WC-type NbN (-1.5% (0001) biaxial strain) was studied in DFT (PBEsol), where its mean atomic volume equals 10 Å³ per atom. Measurements on unstrained NbN (P-6m2) find a volume of 10.44 Å³/atom (diffraction). An isolated sheet of TaS2 (fixed TaSe2 cell) was studied in DFT (PBE), where its mean distance to the closest neighbouring atom equals 2.505 Å, its distance between the outermost atomic planes equals 2.961 Å and its mean bond length between the S site and its 3 nearest neighbours equals 2.505 Å. Within DFT (PBE), Mo (+2.4% (001) biaxial strain, out-of-plane dimension fixed) is found to have a density of states within about 0.2 eV of the Fermi energy of 0.648 states/eV per atom, an average Fermi velocity of 7.453 10⁵ m/s, an E(ε) − E(0) of 32.71 meV per atom and a mean biaxial stress (tension positive) of 13.28 GPa. tetragonal NbVO4 (I41md, tetragonal) (fixed TiVO4 cell) was studied in r2SCAN meta-GGA, where its total magnetic moment per atom equals 0.3 μB/atom. Cd3HgSeTe3 (R3m) was studied in PET-OMat-S (machine-learned potential), where its mean atomic volume equals 35 Å³ per atom. trigonal Cd6S3SeTe2 (P3m1, trigonal) (+4.5% (0001) biaxial strain, out-of-plane dimension fixed) was studied in DFT (PBE) (remark: doubtful: the gap is so narrow that the bands may be crossed or inverted), where its theoretical band-gap energy equals 0.1 eV. B2 PtAl (Pm-3m) was studied in DFT (PBEsol), where its crystal density equals 12.87 g cm⁻³, its mean distance to the closest neighbouring atom equals 2.650 Å, its lattice parameter a equals 3.060 Å and its mean bond length between the Pt site and its 8 nearest neighbours equals 2.650 Å. As measured, PtAl (P213) has a density of 12.8 g/cm³ (X-ray). Within PBE+D3(BJ), TaNbS4 (P-6m2) is found to have a heat of formation of -1.2 eV/atom. Within DFT (PBE), tetragonal KTlI2 (P4/mmm, tetragonal) is found to have a theoretical band-gap energy of 2.6 eV. Within DFT (PBE), wurtzite GaAs is found to have a heat of formation of -0.3 eV/atom. In experiments on GaAs (F-43m), the formation enthalpy is -17 kcal/mol (298 K). Sc5BN6 (P3m1) was studied in r2SCAN meta-GGA, where its mean atomic volume equals 13 Å³ per atom. orthorhombic Ni2GeSi (Pmm2, orthorhombic) (+2.4% uniaxial deformation along [100]) was studied in PET-OMat-S (machine-learned potential), where its E(ε) − E(0) equals 0.458 meV per atom and its uniaxial tensile stress (negative in compression) equals 0.626 GPa. tetragonal YSc2InN4 (I-4m2, tetragonal) (-3% uniaxial deformation along [001]) was studied in DFT-LDA, where its E(ε) − E(0) equals 11.82 meV per atom and its uniaxial tensile stress (negative in compression) equals -10.97 GPa. Within DFT (PBE), rhombohedral ScAlN2 (R-3m, rhombohedral) (+1% (0001) biaxial strain) is found to have a mean atomic volume of 10 Å³ per atom. BaTiO3 (Amm2) was studied in DFT (PBEsol), where its lattice parameter a equals 3.954 Å, its unit-cell parameter b equals 5.655 Å, its c-axis length equals 5.672 Å, its crystal density equals 6.106 g cm⁻³, its mean distance to the closest neighbouring atom equals 2.072 Å and its shortest Ba–X distance (X in the first shell) equals 2.753 Å. When it is measured, a = 3.99, b = 5.669, c = 5.682 Å (diffraction, on the paper's own axes). When BaTiO3 (P4mm) is measured, the density is 6012 kg/m³. Co3Pd4Ni3 (Cm) was studied in PET-OMat-S (machine-learned potential), where its Voigt–Reuss–Hill shear modulus equals 56.58 GPa, its polycrystalline Young's modulus (Hill) equals 153.1 GPa, its νH equals 0.353, its polycrystalline longitudinal sound velocity equals 4.965 km/s, its transverse acoustic velocity vT in polycrystalline form equals 2.365 km/s and its Debye temperature derived from elastic moduli equals 338.7 K. Within MACE-MPA-0 (machine-learned potential), kappa-phase Hf9W4S (+2% (0001) biaxial strain) is found to have a mean atomic volume of 20 Å³ per atom. B4N3As (P-6m2) (on the lattice of B4N3P) was studied in r²SCAN+D3(BJ), where its theoretical Eg^dir equals 0.423 eV. zinc-blende CdS (F-43m) was studied in DFT (PBEsol), where its lattice parameter a equals 5.817 Å, its crystal density equals 4.875 g cm⁻³ and its mean distance to the closest neighbouring atom equals 2.519 Å. In experiments on CdS (F-43m), a = 5.83 Å (zincblende, 300 K) and the density is 4.82 g/cm³ (cubic). Within DFT (PBE), orthorhombic AlNbO4 (Imm2, orthorhombic) is found to have a mean atomic volume of 17 Å³ per atom. CoPd (Pm-3m) was studied in DFT (PBE), where its density of states within about 0.2 eV of the Fermi energy equals 1.616 states/eV per atom, its DOS spin polarization near EF equals -87.77 % and its largest local magnetic moment (spin contribution) equals 1.989 μ_B. In the lab, CoPd (alloy, Fm-3m) shows an ordered moment of 2 μB (for Co, neutron diffuse scattering). tetragonal Sn2Si3Ge5 (I-4m2, tetragonal) (+2.4% (001) biaxial strain) was studied in GFN1-xTB (tight binding), where its mean atomic volume equals 25 Å³ per atom. Within HSE06@PBE, an isolated sheet of In2SeS (strained -1.2% along both in-plane axes) is found to have a theoretical Eg^dir of 2.672 eV. Within DFT (PBEsol), monoclinic Cd2Hg2STe3 (Pm, monoclinic) (-1.2% (100) biaxial strain) is found to have a lattice parameter a of 6.425 Å, a unit-cell parameter b of 4.442 Å, a c-axis length of 8.911 Å, a crystal density of 6.797 g cm⁻³, a mean distance to the closest neighbouring atom of 2.672 Å and a shortest Hg–X distance (X in the first shell) of 2.570 Å.